Simulation summary

* K2LiGaF6 (Fm-3m), Tl substituting for K, 1 in 6: HSE06 calculated largest eigenvalue gap in the neighborhood of the Fermi level 6.372 eV, calculated electronic gap between occupied and empty levels 6.372 eV
* ordered Sn₀.₂₅Si₀.₂₅Ge₀.₅ (Pmc2₁), aluminum atom occupying a tin lattice site (Al_Sn) (site 2 of 2), 1 of 8 replaced: HSE06 calculated largest eigenvalue gap in the neighborhood of the Fermi level 0.286 eV, calculated electronic gap between occupied and empty levels 0.000 eV
* Bi₄SiTe₇ (P3̄m1): rVV10 calculated largest eigenvalue gap in the neighborhood of the Fermi level 0.384 eV, calculated electronic gap between occupied and empty levels 0.384 eV
* N₂ScY (P3̄m1), neutral missing yttrium atom (v_Y) (site 1 of 2), 48-atom supercell: HLE17 (remark: doubtful: the moment doesn't fit the electron count, so bands are partly filled on this k-mesh) calculated largest eigenvalue gap in the neighborhood of the Fermi level 0.482 eV, calculated electronic gap between occupied and empty levels 0.000 eV
* AuK₃Sn₄ (Pmmn), neutral helium interstitial defect (Heᵢ), 32-atom supercell: LC-ωPBE calculated largest eigenvalue gap in the neighborhood of the Fermi level 3.909 eV, calculated electronic gap between occupied and empty levels 3.909 eV
* inverse spinel Fe₂NiO₄ (Imma), cobalt atom occupying a nickel lattice site (Co_Ni), 1 of 4 replaced: B1WC (remark: doubtful) calculated largest eigenvalue gap in the neighborhood of the Fermi level 0.538 eV, calculated electronic gap between occupied and empty levels 0.000 eV, net spin magnetic moment per cell 35 μB, maximum local spin moment 4.103 μB
* ordered Cd₀.₅Hg₀.₅S (I4̄2d), neutral missing sulfur atom (v_S), 32-atom supercell: GW (G0W0@r2SCAN) calculated largest eigenvalue gap in the neighborhood of the Fermi level 1.602 eV, calculated electronic gap between occupied and empty levels 1.602 eV
* Sr2V2O7 (P-1): DD-RSH-CAM calculated largest eigenvalue gap in the neighborhood of the Fermi level 6.664 eV, calculated electronic gap between occupied and empty levels 6.664 eV
* ordered Mg₀.₄Cd₀.₆S (Imm2), neutral antisite cadmium on the magnesium sublattice (Cd_Mg), 30-atom supercell: HSE06 calculated largest eigenvalue gap in the neighborhood of the Fermi level 2.683 eV, calculated electronic gap between occupied and empty levels 2.683 eV
* antifluorite CMg₂, tungsten atom occupying a magnesium lattice site (W_Mg), 1 of 32 replaced: HLE17 (remark: doubtful: the moment doesn't fit the electron count, so bands are partly filled on this k-mesh) calculated largest eigenvalue gap in the neighborhood of the Fermi level 0.872 eV, calculated electronic gap between occupied and empty levels 0.000 eV
* Mg₇N₁₂P₄Re (P1), two dopants in close proximity: PBEsol0 calculated largest eigenvalue gap in the neighborhood of the Fermi level 2.038 eV, calculated electronic gap between occupied and empty levels 2.038 eV
* AlBi₂FeO₆ (R3̄), neutral antisite iron on the bismuth sublattice (Fe_Bi), 40-atom supercell: PBEsol (remark: not the ground state) calculated largest eigenvalue gap in the neighborhood of the Fermi level 0.445 eV, calculated electronic gap between occupied and empty levels 0.445 eV
* BaO₄W (C2/c): mBEEF calculated largest eigenvalue gap in the neighborhood of the Fermi level 5.233 eV, calculated electronic gap between occupied and empty levels 5.233 eV
* Pb6Cd2SeTe7 (Pm), neutral Pb-on-Cd antisite (next to 6 Te), 32-atom cell: r2SCAN calculated largest eigenvalue gap in the neighborhood of the Fermi level 0.806 eV, calculated electronic gap between occupied and empty levels 0.806 eV
* ordered In₀.₁₂₅Al₀.₈₇₅P₀.₂₅As₀.₇₅ (Pm), gallium atom occupying an aluminum lattice site (Ga_Al) (site 6 of 7), 1 of 14 replaced: HSE06 calculated largest eigenvalue gap in the neighborhood of the Fermi level 2.096 eV, calculated electronic gap between occupied and empty levels 2.096 eV
* Br₆GeRbSc (P312), titanium atom occupying a scandium lattice site (Ti_Sc), 1 of 6 replaced: HSE06 (remark: doubtful) calculated largest eigenvalue gap in the neighborhood of the Fermi level 2.536 eV
* theta-Al₂O₃ (C2/m): GW (G0W0@HSE06) calculated largest eigenvalue gap in the neighborhood of the Fermi level 7.849 eV, calculated electronic gap between occupied and empty levels 7.849 eV [expt.: band gap 7.4 eV (θ)]
* rhombohedral perovskite KNbO₃, lithium atom occupying a niobium lattice site (Li_Nb), 1 of 7 replaced: HSE06 calculated largest eigenvalue gap in the neighborhood of the Fermi level 3.828 eV, calculated electronic gap between occupied and empty levels 0.000 eV
* M'-GdO₄Ta: DD-RSH-CAM calculated largest eigenvalue gap in the neighborhood of the Fermi level 6.721 eV, calculated electronic gap between occupied and empty levels 6.721 eV, maximum local spin moment 6.920 μB
* Si7CGe6 (R3): LMBJ calculated largest eigenvalue gap in the neighborhood of the Fermi level 1.169 eV, calculated electronic gap between occupied and empty levels 1.169 eV
* ordered HfS₁.₅Se₀.₅ (P3m1), tantalum atom occupying a hafnium lattice site (Ta_Hf) (site 4 of 4), 1 of 12 replaced: r2SCAN+D3(BJ) (remark: doubtful: the moment doesn't fit the electron count, so bands are partly filled on this k-mesh) calculated largest eigenvalue gap in the neighborhood of the Fermi level 0.513 eV, calculated electronic gap between occupied and empty levels 0.000 eV
* Al₅As₅In₂Sb₂ (Cm), neutral missing antimony atom (v_Sb) (site 2 of 2), 42-atom supercell: r2SCAN (remark: doubtful) calculated largest eigenvalue gap in the neighborhood of the Fermi level 0.342 eV
* BiLi₄Rb₂Sb (Pmm2), neutral antisite lithium on the antimony sublattice (Li_Sb), 32-atom supercell: BEEF-vdW calculated largest eigenvalue gap in the neighborhood of the Fermi level 0.246 eV, calculated electronic gap between occupied and empty levels 0.000 eV
* Al₂Se₆Zn₃ (R3), cadmium atom occupying an aluminum lattice site (Cd_Al) (site 1 of 2), 1 of 8 replaced: HSE06 calculated largest eigenvalue gap in the neighborhood of the Fermi level 2.770 eV, calculated electronic gap between occupied and empty levels 0.000 eV
* LuIn17As18 (R3m): r2SCAN calculated largest eigenvalue gap in the neighborhood of the Fermi level 0.359 eV, calculated electronic gap between occupied and empty levels 0.359 eV
* Ga₂InP₃ (C2), neutral antisite indium on the gallium sublattice (In_Ga) (site 2 of 2), 36-atom supercell: HSE06 calculated largest eigenvalue gap in the neighborhood of the Fermi level 2.165 eV, calculated electronic gap between occupied and empty levels 2.165 eV
* MgSiO3 post-perovskite (Cmcm), Bi substituting for Si, 25% Bi: GW (G0W0@r2SCAN) calculated largest eigenvalue gap in the neighborhood of the Fermi level 2.847 eV, calculated electronic gap between occupied and empty levels 2.583 eV [expt.: undoped MgSiO3 (enstatite, Pbca): band gap 8.8 eV (300 K, normal-incidence specular reflectance)]
* ordered Ga₀.₅Al₀.₅Se₀.₅S₀.₅ (P3m1): DD-r2SCANH+SOC calculated largest eigenvalue gap in the neighborhood of the Fermi level 2.498 eV, calculated electronic gap between occupied and empty levels 2.498 eV
* Sb₂Se₂Te (R3̄m): MS-B86bl calculated largest eigenvalue gap in the neighborhood of the Fermi level 0.485 eV, calculated electronic gap between occupied and empty levels 0.485 eV
* ordered Rb₀.₅K₀.₅LiSe (P4mm), chlorine atom occupying a selenium lattice site (Cl_Se) (site 2 of 2), 1 of 8 replaced: r2SCAN calculated largest eigenvalue gap in the neighborhood of the Fermi level 2.555 eV, calculated electronic gap between occupied and empty levels 0.000 eV
* As2Se3 (C2/m), Ir substituting for As (3-fold site), 1 in 12: LDA calculated largest eigenvalue gap in the neighborhood of the Fermi level 0.347 eV, calculated electronic gap between occupied and empty levels 0.347 eV [expt.: undoped As2Se3 (amorphous): optical gap 1.76 eV (298 K, Tauc gap)]
* BaHgS₄Sn (Ama2), neutral antisite tin on the mercury sublattice (Sn_Hg), 28-atom supercell: PBEsol calculated largest eigenvalue gap in the neighborhood of the Fermi level 1.119 eV, calculated electronic gap between occupied and empty levels 1.119 eV [expt.: undoped BaHgS4Sn (Ama2): band gap 2.77 eV (powder)]